crystal, space group, system, functional, result, experimental value
MgZn2Se3, I-4m2, -, LDA, bulk modulus 64 GPa, -
SrMg2N2, P-3m1, -1.6% axial strain in the [11-20] direction, GGA-PBEsol, average lateral strain 0.371 %, -
SnSi7, P3m1, -, GGA-PBEsol, crystal density 3.035 g/cm3; average nearest-neighbour interatomic distance 2.383 Å; unit-cell edge length a 3.914 Å; unit-cell edge length c 13.00 Å; average distance from the Sn site to its 4 nearest neighbors 2.523 Å, -
calcium disilicide, I4/mmm, -, r²SCAN, mean density of states in a window of roughly ±0.2 eV centred on E_F 0.359 states/eV per atom; mean Fermi velocity ⟨v_F⟩ 6.907 10⁵ m/s, -
CaSr2Bi2, P-3m1, -, GGA-PBEsol, heat of formation -0.87 eV per atom, -
Al, Fm-3m, -, GGA-PBEsol, mean density of states in a window of roughly ±0.2 eV centred on E_F 0.391 states/eV per atom; mean Fermi velocity ⟨v_F⟩ 14.94 10⁵ m/s; ħω_p (directional average) 12.45 eV; ρ_0λ averaged over transport directions 5.008 10⁻¹⁶ Ω m², "plasma energy 12.5 eV (Drude fit to optical data), product of resistivity and mean free path 7.6 10⁻¹⁶ Ω m² (single crystal, by Fuchs' model, residual resistivity against thickness)"
ZrTiC2, P4/nmm, 2 + 2 superlattice, PET-OMat-S (machine-learned potential), bulk modulus 221 GPa, -
rocksalt caesium chloride, Fm-3m, -, GGA-PBEsol, Poisson's ratio (Voigt–Reuss–Hill average) 0.305; longitudinal wave velocity of the polycrystalline aggregate 2.632 km s⁻¹; polycrystalline transverse sound velocity 1.395 km s⁻¹; Debye temperature from elastic constants 134.7 K, "CsCl (CsCl type, Pm-3m): longitudinal speed of sound 2.809 km/s (298 K, Hill average from single-crystal constants, ultrasonic pulse), transverse speed of sound 1.586 km/s (298 K, Hill average from single-crystal constants, ultrasonic pulse); CsCl (Pm-3m): Debye temperature 166 K; CsCl (cubic, Pm-3m): Poisson's ratio 0.27 (polycrystal, 293 K)"
scheelite strontium tungsten oxide, I41/a, -, GGA-PBE, "computed direct gap E_g,dir 4.285 eV", -
ScInN2, P-4m2, -, HSE, "computed direct gap E_g,dir 3.030 eV", -
Nb3MoN4, P-6m2, -, r²SCAN, mean density of states in a window of roughly ±0.2 eV centred on E_F 0.255 states/eV per atom; G_Hill 192.4 GPa; Hill-averaged Young's modulus 485.5 GPa; elastic stiffness constant C11 618.8 GPa; elastic stiffness constant C12 220.5 GPa; elastic stiffness constant C13 181.9 GPa, -
HfPdSi, F-43m, -, LDA, electron effective mass m* 0.66 m0, -
WMoIrPt, Pmm2, -, GGA-PBEsol, crystal density 18.75 g/cm3; average nearest-neighbour interatomic distance 2.722 Å; unit-cell edge length a 2.738 Å; unit-cell parameter b 4.434 Å; unit-cell edge length c 4.865 Å; average distance from the Pt site to its 12 nearest neighbors 2.755 Å, -
calcium subnitride, R-3m, +0.75% isotropic strain within the (0001) plane, GGA-PBEsol, unit-cell edge length a 3.584 Å; unit-cell edge length c 19.00 Å; crystal density 2.219 g/cm3; average nearest-neighbour interatomic distance 2.411 Å; minimum first-shell coordination distance d_min of Ca 2.411 Å; first-shell Ca bond distance (max.) 2.411 Å, "unstrained Ca2N (R-3m): a = 3.627, c = 18.972 Å (298 K, diffraction)"
RuCuNb2, P4/mmm, -, GGA-PBE, mean density of states in a window of roughly ±0.2 eV centred on E_F 0.792 states/eV per atom; mean Fermi velocity ⟨v_F⟩ 3.342 10⁵ m/s, -
ZrIn3N4, Pm-3m, -, GGA-PBE, volume per atom 13.2 Å3/atom, -
TiMo2, I4/mmm, -, EAM (force field), lowest zone-centre optic mode frequency (negative when imaginary) 177.9 cm^-1, -
rocksalt lead(II) selenide, -, +1.5% isotropic strain within the (001) plane, GGA-PBEsol, volume per atom 29.2 Å3/atom, "unstrained PbSe (Fm-3m): volume 28.67 Å³/atom (298 K, diffraction)"
TiTa2NbC4, I-4m2, -, GGA-PBE, mean density of states in a window of roughly ±0.2 eV centred on E_F 0.319 states/eV per atom, -
zincblende zinc(II) selenide, -, +1% isotropic strain within the (111) plane, HSEsol, "computed direct gap E_g,dir 2.251 eV", unstrained ZnSe (F-43m): band gap 2.58 eV (298 K)
cubic aluminium phosphide, -, 2 GPa, GGA-PBEsol, volume per atom 20.0 Å3/atom, -
Zn2SeTe, P-4m2, -, PET-OMAD-S (machine-learned potential), G_Hill 25.34 GPa; Hill-averaged Young's modulus 65.92 GPa; elastic stiffness constant C11 98.26 GPa; elastic stiffness constant C12 24.35 GPa; elastic stiffness constant C13 43.66 GPa; elastic stiffness constant C33 76.49 GPa, -
HfTaC2, P4/nmm, -, PET-OMAD-S (machine-learned potential), heat of formation -0.88 eV per atom, -
galena (lead sulphide), -, -, WC, computed bandgap 0.20 eV, "band gap 0.42 eV (NaCl type, 300 K, direct)"